Calculated properties

compound, symmetry, system, method, remark, result, observed
chalcopyrite CdGeAs2, I-42d, -, r2SCAN0, -, second-order elastic constant C33 90.9 GPa; second-order elastic constant C44 47.7 GPa; second-order elastic constant C66 44.5 GPa, "C33 = 86.6 GPa (single crystal), C44 = 43.2 GPa (single crystal), C66 = 42.3 GPa (single crystal)"
cadmium ferrite (CdFe2O4), -, -, r2SCAN+D4, in its own antiferromagnetic order, net spin moment 0.00 μ_B/atom, -
marcasite-type osmium diphosphide, "Pnnm, #58", -, r2SCAN+rVV10, -, average volume per atom 14.7 Å³ per atom, volume = 14.64 Å³/atom (diffraction)
sodalite-type Ca4Al6WO16, "I-43m, #217", -, DFT (LDA), -, bulk elastic modulus 92 GPa, Ca4Al6WO16 (sodalite type): bulk modulus = 59 GPa
calcite-type VBO3, R-3c, -, DFT-PBEsol, -, E_f -2.36 eV/atom, -
Ni3Ti-type TiPd3, -, -, r2SCAN+D4, -, E_f -0.66 eV/atom, "formation enthalpy = -260 kJ/mol (powder, direct synthesis calorimetry)"
2H-tin(IV) sulfide, "P-3m1, #164", -, PBE+D3, -, E_f -0.45 eV/atom, formation enthalpy = -40 kcal/mol (berndtite)
CaI2 (calcium iodide), "P-3m1, #164", -, revPBE, it relaxed far from the starting structure, E_f -1.65 eV/atom, formation enthalpy = -537 kJ/mol (CdI2 type)
gillespite (BaFeSi4O10), -, -, optB88-vdW, in its own antiferromagnetic order, net spin moment 0.00 μ_B/atom, -
matlockite-type lanthanum oxychloride, -, -, BEEF-vdW, -, average volume per atom 20.2 Å³ per atom, volume = 19.46 Å³/atom (diffraction)
BaTiSi3O9, "P-6c2, #188", -, r2SCAN+rVV10, -, average volume per atom 13.3 Å³ per atom, volume = 13.31 Å³/atom (diffraction)
K3Cr2P3S12, "P21/c, #14", -, DFT-r2SCAN, -, cohesive energy (Ec) 3.65 eV/atom, -
rhombohedral bismuth, -, -, BLYP, -, unit-cell parameter a 4.633 Å; cell length c 13.793 Å, "a = 4.546, c = 11.862 Å (α, 298 K, hexagonal cell, average of several determinations)"
ErCl3 (erbium(III) chloride), "C2/m, #12", -, r2SCAN+rVV10, -, unit-cell parameter a 6.743 Å; unit-cell parameter b 11.640 Å; cell length c 6.320 Å; lattice angle β 110.66 °, -
BeBr2 (beryllium bromide), "Ibam, #72", -, HSE06+D3, -, E_f -1.09 eV/atom, "formation enthalpy = -88.4 kcal/mol, or -1.28 eV/atom (298 K)"
Co3O4, Fd-3m, -, DFT-PBE, -, second-order elastic constant C33 300 GPa; second-order elastic constant C44 91.8 GPa; second-order elastic constant C66 91.8 GPa, -
indium vanadate-III, -, -, BEEF-vdW, -, unit-cell parameter a 5.826 Å; unit-cell parameter b 8.705 Å; cell length c 6.753 Å, "a = 5.765, b = 8.542, c = 6.592 Å (on the paper's own axes)"
C14 zirconium dialuminide, "P63/mmc, #194", -, "PET-OMATPES (a learned potential that was trained on r2SCAN), at its own relaxed structure and not DFT's", -, average volume per atom 17.6 Å³ per atom, -
CsNbB2O6, "Pmn21, #31", -, revPBE+D3, -, unit-cell parameter a 7.617 Å; unit-cell parameter b 4.037 Å; cell length c 9.785 Å, "a = 7.527, b = 3.988, c = 9.717 Å (diffraction, on the paper's own axes)"
perovskite barium zirconium sulfide, "Pnma, #62", -, DFT-r2SCAN, -, unit-cell parameter a 7.140 Å; unit-cell parameter b 10.044 Å; cell length c 7.043 Å, "a = 7.06, b = 9.981, c = 7.025 Å (on the paper's own axes)"
rock salt europium(II) selenide, -, -, revPBE, -, spin moment at the Eu site 6.82 μ_B, "ordered moment = 6.96 μB (NaCl type, for Eu, extrapolated to 0 K)"
diopside (calcium magnesium metasilicate), "C2/c, #15", -, DFT-r2SCAN, -, cohesive energy (Ec) 6.21 eV/atom, -
MoSi2-type OsAl2, -, -, optB86b-vdW, -, calculated minimum direct energy gap 1.21 eV, -
InN (indium(III) nitride), -, -, DFT-PBEsol, -, compressional wave velocity vp 5.48 km s⁻¹; transverse sound velocity vt 2.80 km s⁻¹; Debye temperature θD 374 K, "Debye temperature = 660 K (calorimetric, fit over narrow temperature range, heat capacity Debye fit)"
Ba3Bi2TeO9, "P-3c1, #165", with r2SCAN cell and atomic positions, CAM-B3LYP, -, calculated minimum direct energy gap 6.05 eV, -
HoAu2, I4/mmm, -, r2SCANh, -, E_f -0.96 eV/atom, -
Gd-211 (Gd211), -, -, revPBE, -, unit-cell parameter a 12.444 Å; unit-cell parameter b 5.798 Å; cell length c 7.410 Å, "a = 12.321, b = 5.724, c = 7.226 Å (diffraction, on the paper's own axes)"
monoclinic samaria, -, -, DFT-r2SCAN, -, average volume per atom 15.0 Å³ per atom, volume = 14.97 Å³/atom (diffraction)
SrGa2S4 (strontium thiogallate), "Fddd, #70", -, DFT (LDA), -, average volume per atom 22.1 Å³ per atom, -
α-strontium orthophosphate, -, -, DFT-r2SCAN, -, shear modulus (isotropic average) 49.5 GPa; second-order elastic constant C12 65.7 GPa; second-order elastic constant C13 54.7 GPa; second-order elastic constant C44 47.3 GPa; second-order elastic constant C66 46.7 GPa, -
α-lanthanum sesquisulfide, -, -, r2SCAN+rVV10, -, cohesive energy (Ec) 6.08 eV/atom, La2S3 (phase not stated): cohesive energy = 6.04 eV per atom (heats of formation)
vacancy-ordered double perovskite rubidium hexabromostannate, -, -, r2SCANh, -, calculated bandgap energy 2.38 eV, -